Simulation summary

Within DFT (LDA), substitutional P on the O site (P$_{\mathrm{O}}$) (site 1 of 3) in a sheet of MoO$_3$ (molybdic anhydride) (4.17% P) is found to have a total magnetic moment per cell of 1 Bohr magnetons and a highest spin magnetic moment among all atomic sites of 0.658 Bohr magnetons.
Experiment gives Mg (P63/mmc) a volume of 23.79 Å³/atom (diffraction). α-elemental magnesium was studied in EAM (force field), where its volume per atom equals 22.8 Å³/atom.